First-principles data

With MACE-MPA-0 (machine-learned potential), we obtain for Cs2KRhH6 (space group Fm-3m) an enthalpy of formation of -0.3 eV/atom.
With r²SCAN, we obtain for La2Ni2Ga (space group Immm) an enthalpy of formation of -0.5 eV/atom.
With HSE, we obtain for VSi3C4 (space group Cm) an enthalpy of formation of -0.1 eV/atom.
With r2SCAN+D3(BJ), we obtain for ordered GaBr2I0.5Cl0.5 (space group Cm) an enthalpy of formation of -1.1 eV/atom.
Calculations on BaPdAs (space group P-6m2) with HSE yield an enthalpy of formation of -1.1 eV/atom.
Calculations on Be2HgZnSe4 (space group Cm) with r2SCAN+SOC (remark: doubtful: it includes the strain energy of another functional's geometry) yield an enthalpy of formation of -0.7 eV/atom.
Calculations on NaOsF6 (space group R-3m) with SevenNet-l3i5 (machine-learned potential) yield an enthalpy of formation of -2.1 eV/atom.
Calculations on Ba2LaAu (space group P4/mmm) with HSE yield an enthalpy of formation of -0.2 eV/atom.
Calculations on BiSb3P4S4 (space group P1) with rVV10 yield an enthalpy of formation of -0.1 eV/atom.
Calculations on rock-salt AlAs (space group Fm-3m) with r2SCAN+D3(BJ) yield an enthalpy of formation of -0.3 eV/atom. In the lab, AlAs (zincblende, F-43m) shows a formation enthalpy of -116.3 kJ/mol (300 K).
With optB86b-vdW, we obtain for AgTlTe (space group Cmcm) (remark: doubtful: it includes the strain energy of another functional's geometry) an enthalpy of formation of -0.2 eV/atom. As measured, AgTlTe (Pnma) has a formation enthalpy of -63.59 kJ/mol (298 K, EMF).
Calculations on ordered Hf0.5Zr0.5Zn (space group P4/mmm) with GGA-PBEsol yield an enthalpy of formation of -0.3 eV/atom.
Calculations on WAuNi2 (space group I-4m2) with r²SCAN yield an enthalpy of formation of 0.2 eV/atom.
Calculations on ordered Ta3.5Nb0.5Pt (space group Amm2) with BEEF-vdW yield an enthalpy of formation of -0.2 eV/atom.
Calculations on CdSnO3 (cadmium metastannate) (space group R3c) with MS2 (remark: doubtful: it includes the strain energy of another functional's geometry) yield an enthalpy of formation of -1.5 eV/atom.
Calculations on Ca2AuCu (space group Fm-3m) with r²SCAN yield an enthalpy of formation of -0.4 eV/atom.
With HSE, we obtain for Hf4V2CN (space group P-3m1) an enthalpy of formation of -0.6 eV/atom.
With r2SCAN+rVV10, we obtain for Ni9GaGe2 (space group P-3m1) an enthalpy of formation of -0.3 eV/atom.
With r²SCAN, we obtain for ordered CuAlTe1.5Se0.5 (space group C2) an enthalpy of formation of -0.5 eV/atom.
Calculations on CsPOBrCl3 (space group P1) with GGA-PBEsol yield an enthalpy of formation of -1.3 eV/atom.
Calculations on Pd3AuZn4 (space group P4/mmm) with MS-B86bl (remark: doubtful: it includes the strain energy of another functional's geometry) yield an enthalpy of formation of -0.5 eV/atom.
Calculations on MgPdAu6 (space group I4/mmm) with LAK (remark: doubtful: it includes the strain energy of another functional's geometry) yield an enthalpy of formation of -0.2 eV/atom.
Calculations on SrRuNi (space group Imma) with LDA (remark: doubtful: it includes the strain energy of another functional's geometry) yield an enthalpy of formation of 0.2 eV/atom.
Calculations on ordered MgMnS1.5Se0.5 (space group R3m) with r2SCAN+rVV10 (remark: not the ground state) yield an enthalpy of formation of -1.3 eV/atom.